{"compound": "CdGa2O4 spinel", "expt.": "band gap 3.5 eV (powder, diffuse reflectance)", "method": "DFT-HSE06", "calculated bandgap [eV]": 3.41}
{"compound": "Y15Ag16GaSe32", "space_group": "P1", "method": "DFT-HSE06", "calculated bandgap [eV]": 1.29}
{"compound": "Dy3Er2S6", "space_group": "C2/m", "method": "DFT-r2SCAN", "remark": "4f levels left out", "calculated bandgap [eV]": 0.00}
{"compound": "BaSb2F12", "space_group": "P-1", "method": "DFT-HSE06", "calculated bandgap [eV]": 7.38}
{"compound": "Co3Al2Si", "space_group": "P4/mmm", "method": "DFT-r2SCAN", "calculated bandgap [eV]": 0.00}
{"compound": "orthorhombic MgSiN2", "space_group": "Pna21", "expt.": "band gap 5.6 eV (wurtzite-type superstructure, orthorhombic, powder, X-ray absorption and emission spectroscopy)", "method": "GW (G₀W₀@r2SCAN)", "calculated bandgap [eV]": 6.31}
{"compound": "FeGaO4", "space_group": "P21/c", "method": "DFT-HSE06", "calculated bandgap [eV]": 1.13}
{"compound": "CuNiPdO4", "space_group": "Imma", "method": "r2SCANh", "calculated bandgap [eV]": 0.75}